{"formula": "Nb3Al2", "sg": "P4/mbm", "case": "(100) surface, 7.0 Å film", "xc": "HSE", "WF [eV]": 4.17}
{"formula": "monoclinic NaSbS₂(001) slab", "case": "11.3 Å film", "xc": "r²SCAN", "surface energy σ [J/m2]": 0.22}
{"formula": "Pd2AuZn", "sg": "P4/mmm", "xc": "r2SCAN+SOC", "DOS within ~0.4 eV of E_F [states/eV per atom]": 0.269}
{"formula": "HfRhPdSn", "sg": "F4̄3m, cubic", "xc": "HSE03", "DOS within ~0.2 eV of E_F [states/eV per atom]": 0.468, "average Fermi velocity [10⁵ m/s]": 4.862}
{"formula": "Ga₄Al₂In₂Te₃SeS₄", "sg": "Cm, monoclinic", "xc": "rev-vdW-DF2", "mean atomic volume [Å³ per atom]": 26.7}
{"formula": "MgLa3AlS7", "sg": "P63", "case": "As substituting for S (site 3 of 3), 1 in 14", "xc": "mBEEF", "net spin magnetization integrated over the cell [μ_B]": 0.999, "maximum atom-resolved spin moment [μ_B]": 0.324}
{"formula": "Ruddlesden–Popper Sr₄Ti₃O₁₀", "case": "In incorporated on the Sr sublattice (In_Sr) (9-fold site), 25% In", "xc": "GGA-PBEsol", "calculated widest DOS gap near the Fermi level E_F [eV]": 0.876, "calculated gap between the highest occupied and lowest unoccupied levels [eV]": 0.000, "observed": "Sr4Ti3O10 (I4/mmm): band gap 3.39 eV (film, 49.3 nm, in the basal plane, ellipsometry and reflectivity)"}
{"formula": "La3Zn2", "sg": "I4/mmm", "case": "(101) surface, 11.0 Å film", "xc": "r²SCAN", "surface energy σ [J/m2]": 0.98}
{"formula": "Sc2S2BrI", "sg": "Pmm2", "case": "sheet, 2 layers", "xc": "LDA", "remark": "doubtful", "ionization potential (IP) [eV]": 6.19}
{"formula": "WPd₅Cu₄(110) slab", "sg": "P4/mmm, tetragonal", "case": "5.9 Å film", "xc": "optB88-vdW", "remark": "doubtful", "DOS within ~0.2 eV of E_F [states/eV per atom]": 0.631}
{"formula": "BaSrCdHg₃", "sg": "R3m, rhombohedral", "xc": "rMS-RPBEl", "DOS within ~0.4 eV of E_F [states/eV per atom]": 0.657}
{"formula": "Ag₂CO₃", "sg": "P2₁/m, monoclinic", "case": "Mg incorporated on the Ag sublattice (Mg_Ag), 1 in 12", "xc": "MS1", "calculated widest DOS gap near the Fermi level E_F [eV]": 0.650, "calculated gap between the highest occupied and lowest unoccupied levels [eV]": 0.000, "observed": "undoped Ag2CO3 (monoclinic, P21/m): band gap 2.36 eV (powder, UV-vis diffuse reflectance)"}
{"formula": "ScAsTe", "sg": "Pnma, orthorhombic", "xc": "r2SCAN+SOC", "remark": "doubtful: the gap is so narrow that the bands may be inverted", "hole effective mass (harmonic mean over directions) [m0]": 0.340}
{"formula": "Ta2V2GeSi", "sg": "P4mm", "case": "Sb substituting for Ge, 1 in 4", "xc": "r²SCAN", "DOS within ~0.4 eV of E_F [states/eV per atom]": 0.574}
{"formula": "Zr₄Al(001) slab", "sg": "I4/m, tetragonal", "case": "6.4 Å film", "xc": "HSE", "remark": "doubtful: it includes the strain energy of another functional's geometry", "surface energy σ [J/m2]": 1.57}
{"formula": "HfNi₂B₂", "sg": "I4/mmm, tetragonal", "xc": "HSE", "calculated E_gap [eV]": 0.00}
{"formula": "Mn₃Fe₅Co", "sg": "Imm2, orthorhombic", "xc": "GGA-PBEsol", "magnetic moment [μB per atom]": 1.75}
{"formula": "Fe₂Ga₂S₅", "sg": "P3̄m1, trigonal", "case": "two-dimensional structure, 2 layers", "xc": "HSE", "remark": "not the ground state", "magnetic moment [μB per atom]": 0.89}
{"formula": "LaRuRhAs2", "sg": "I-4m2", "xc": "HSE", "DOS within ~0.4 eV of E_F [states/eV per atom]": 0.378}
{"formula": "cubic MgO₂", "case": "B incorporated on the O sublattice (B_O), 3.12% B", "xc": "mTASK", "net spin magnetization integrated over the cell [μ_B]": 0.999, "maximum atom-resolved spin moment [μ_B]": 0.153}
{"formula": "SrO₃", "sg": "Aea2, orthorhombic", "xc": "HSE", "mean atomic volume [Å³ per atom]": 14.4}
{"formula": "stannite-type CuZn₂InS₄(100) slab", "case": "10.8 Å film", "xc": "r²SCAN", "surface energy σ [J/m2]": 1.07}
{"formula": "Cu2HgSiS4", "sg": "Pmn21", "case": "Te substituting for Hg, 1 in 4", "xc": "HSE", "calculated widest DOS gap near the Fermi level E_F [eV]": 0.737, "calculated gap between the highest occupied and lowest unoccupied levels [eV]": 0.737, "net spin magnetization integrated over the cell [μ_B]": 2, "maximum atom-resolved spin moment [μ_B]": 0.571}
{"formula": "Ca₂AgGaN(010) slab", "sg": "P2₁/m, monoclinic", "case": "7.2 Å film", "xc": "BEEF-vdW", "remark": "doubtful: it includes the strain energy of another functional's geometry", "surface energy σ [J/m2]": 0.88}